First-principles data

formula, space group, case, functional, remark, result, observed
TaTe2, P63/mmc, -, rev-vdW-DF2, -, mean atomic volume 28 A^3/atom, TaTe2 (C2/m): volume = 26.32 Å³/atom (diffraction)
Ti3MoCo8, R3m, -, SevenNet-l3i5 (machine-learned potential), without LO-TO splitting, maximum zone-center phonon frequency (no LO-TO splitting) 373 cm-1, -
LiNbO3, Pna21, -, r2SCAN meta-GGA, doubtful: it includes the strain energy of another functional's geometry, ΔE (vs. Pm-3m phase) -165.2 meV/atom, -
InGaAl3As5, R3m, -, HSEsol, -, computed min. direct gap 1.035 eV, -
monoclinic Pb4SSeTe2, "C2/m, #12", uniaxial strain ε = -0.75% along [100], rev-vdW-DF2, -, computed min. direct gap 0.600 eV, -
triclinic In2Ga4ScAlSe12, "P1, #1", -1.5% equibiaxial strain in (010), DFT (PBE), doubtful: it includes the strain energy of another functional's geometry, elastic strain energy 5.609 meV/atom, -
HfZr2VTe8, P3m1, -, PET-OMat-S (machine-learned potential), doubtful: it includes the strain energy of another functional's geometry, formation energy per atom -0.7 eV atom⁻¹, -
Ti3NbSe8, Pm-3m, at 4.5 GPa, DFT (PBEsol), -, computed VBM–CBM gap 0.0 eV, -